{"compound": "K2MgH4", "space_group": "I4/mmm", "method": "DFT (PBEsol)", "ε(0)": 7.7}
{"compound": "BeTiIrAl", "space_group": "F-43m", "method": "N12", "remark": "doubtful", "ε(0)": 39.6}
{"compound": "cubic BaZrO3", "space_group": "Pm-3m", "method": "DFT (PBEsol)", "ε(0)": 74.9, "measured": "static permittivity 40 (cubic perovskite, ceramic, 10 K, dielectric spectroscopy)"}
{"compound": "Mg2Pb2S3Se", "space_group": "Cmm2", "method": "DFT (PBEsol)", "remark": "doubtful", "ε(0)": 10.3}
{"compound": "chalcopyrite AgAlSe2", "space_group": "I-42d", "method": "DFT (PBEsol)", "remark": "doubtful", "ε(0)": 9.5}
{"compound": "K2NiF4-type Sr2TiO4", "system": "+1.5% uniaxial strain parallel to [110]", "method": "DFT (PBEsol)", "ε(0)": 81.3, "measured": "unstrained Sr2TiO4 (I4/mmm): static permittivity 50"}
{"compound": "MgZn2O3", "space_group": "I-4m2", "system": "under biaxial strain of +2% in the (110) plane", "method": "DFT (PBEsol)", "remark": "doubtful", "ε(0)": 8.5}
{"compound": "ordered Mg0.5Zn0.5S", "space_group": "P-4m2", "method": "DFT (PBEsol)", "ε(0)": 7.8}
{"compound": "Li2Nb2Se3S", "space_group": "P3m1", "method": "DFT (PBEsol)", "remark": "doubtful", "ε(0)": 16.0}
{"compound": "Ca3Ga2O6", "space_group": "I4/mmm", "method": "DFT (PBEsol)", "ε(0)": 60.8}
{"compound": "β-cristobalite SiO2", "space_group": "I-42d", "method": "DFT (PBEsol)", "ε(0)": 3.9, "measured": "SiO2 (phase not stated): static permittivity 3.9"}
{"compound": "Ag2BiSbO4", "space_group": "C2", "system": "same cell size and shape as K2BiSbO4", "method": "DFT (PBEsol)", "remark": "doubtful", "ε(0)": 11.6}
{"compound": "Ca3Al2O6", "space_group": "I4/mmm", "method": "DFT (PBEsol)", "ε(0)": 18.0, "measured": "Ca3Al2O6 (Pa-3): static permittivity 14.5 (ceramic, microwave frequency, sintered at 1425 C)"}
{"compound": "Cd2Zn2S3Se", "space_group": "P3m1", "method": "DFT (PBEsol)", "remark": "doubtful", "ε(0)": 9.8}
{"compound": "Li2InGaSe4", "space_group": "I-42m", "method": "DFT (PBEsol)", "remark": "doubtful", "ε(0)": 10.7}
{"compound": "C5H5FAtN", "space_group": "P21/m", "method": "r²SCAN+D4", "ε(0)": 4.9}